A cadmium atom occupying a tin lattice site (CdSn) (5-fold site) in Ba2Ag4InSn3 in C222 (1 in 9) was studied in DFT (LDA), where its electronic DOS in a window of about ±0.4 eV centered on the Fermi energy equals 0.493 states/eV per atom.
D019 Ni3In was studied in HSE12s, where its theoretical energy band gap equals 0.00 eV. In the lab, Ni3In (P63/mmc) shows a band gap of 0 eV (a metal, no gap).
Cs2CaClI3 in Immm was studied in hybrid DFT (HSE06), where its ΔE_f equals -1.97 eV atom⁻¹.
A sheet of CaPS3 in R-3 (4 layers) was studied in r2SCAN+D3(BJ), where its ionization energy equals 7.05 eV.
Within DFT (r2SCAN), a neutral gallium vacancy (VGa) in Sc3GaN4 in C2/m (32-atom cell) (remark: doubtful: the moment doesn't fit the electron count, so bands are partly filled on this k-mesh) is found to have a theoretical largest energy gap near the Fermi level of 1.081 eV and a theoretical electronic gap between occupied and empty levels of 0.000 eV.
Ca2Nb2O7 in C2/m was studied in DFT-PBEsol (remark: without LO-TO splitting), where its top zone-centre optical mode equals 865 1/cm.
Within r2SCAN+rVV10, a neutral radium vacancy (VRa) in Ra2FeTaO6 in Fm-3m (40-atom cell) (remark: not the ground state) is found to have a M_tot per cell of 18 μB and a highest spin moment of any atom of 3.750 μB.
BaCaAu2As2 in P-3m1 was studied in DFT (r2SCAN), where its cell parameter a equals 4.494 angstrom and its c equals 8.499 angstrom.
Within DFT (r2SCAN), Fe7Co in P-6m2 is found to have a C33 of 650.2 GPa, a C44 of 167.8 GPa, a Poisson's ratio (Voigt–Reuss–Hill average) of 0.251, a longitudinal sound velocity v_l (polycrystalline) of 7.783 km/s, a S-wave velocity of the polycrystalline material of 4.485 km/s and a Θ_D (elastic) of 691.2 K.
GaAlTe3 in Cc was studied in LAK, where its directionally averaged hole effective mass (harmonic mean) equals 0.376 m_0.
Within MACE-MPA-0 (machine-learned potential), Na2MnBr2Cl2 in Pmm2 is found to have a ΔE_f of -1.52 eV atom⁻¹.
Within DFT (r2SCAN), a lutetium atom occupying a zirconium lattice site (LuZr) (site 2 of 2) in HfZr2SiC4 in P3m1 (12.5% Lu) is found to have an optical reflectivity at a wavelength of 589 nm of 38.07 %, an index of refraction n for 589 nm light of 3.955, an extinction coefficient k at 589 nm of 0.996, an index of refraction n for 193 nm light of 1.908 and an extinction coefficient k at 193 nm of 2.033.
Within DFT (LDA), an In2GaPSb2(100) slab in I-4m2 (6.6 Å film) is found to have an ionization energy of 4.69 eV.
Within DFT-PBEsol, Pd8Zn2Sb in C2/m is found to have a frequency of the lowest Γ-point optical mode (negative values denote imaginary frequencies) of 67.42 1/cm.
an YNi2CuGa4(11-20) slab in R-3m (6.1 Å film) was studied in DFT-PBEsol, where its electronic DOS in a window of about ±0.2 eV centered on the Fermi energy equals 0.436 states/eV per atom.
Within DFT-PBEsol, SnO2 in I41/amd is found to have a m_e* of 0.25 m_0. In experiments on SnO2 (P42/mnm), the electron mass is 0.3 m_e (density-of-states).
a La3Pd3Ge(010) slab in Imm2 (10.8 Å film) was studied in SevenNet-l3i5 (machine-learned potential), where its E_surf equals 0.75 J/m².
Within hybrid DFT (HSE06), neutral selenium on the tellurium site (SeTe) (site 1 of 3) in HgAl2SeTe3 in P1 (35-atom cell, from the pure elements) is found to have an E_f of -0.48 eV.
The (100) surface of Ti2Pd3 in Cmcm (21.1 Å film) was studied in hybrid DFT (HSE06) (remark: doubtful: it includes the strain energy of another functional's geometry), where its E_surf equals 1.96 J/m².
Within DFT-PBEsol, CoAu5 in P4/mmm is found to have a frequency of the lowest Γ-point optical mode (negative values denote imaginary frequencies) of 42.84 1/cm.
Within DFT (LDA), Ga3SeS2 in Cm (remark: doubtful: it includes the strain energy of another functional's geometry) is found to have a ΔE_f of -0.69 eV atom⁻¹.
Within hybrid DFT (HSE06), Ba2Ag3In6 in P-62m (remark: doubtful: it includes the strain energy of another functional's geometry) is found to have a ΔE_f of -0.33 eV atom⁻¹.
A sheet of ZrBrCl in R3m (2 layers) was studied in HSE06+D3(BJ) (remark: doubtful), where its ionization energy equals 4.36 eV.
The (100) surface of Na2HgSnSe4 in I-4 (13.5 Å film) was studied in AM05, where its theoretical smallest valence-to-conduction band gap at the same k-point equals 1.484 eV.